L10 MgIn | PBEsol | incompressibility: 45 GPa
Fe3N [C2221] | r2SCAN | volume per atom: 10.5 Å^3/atom; vs expt.: Fe3N (P6322): volume 10.58 Å³/atom (diffraction)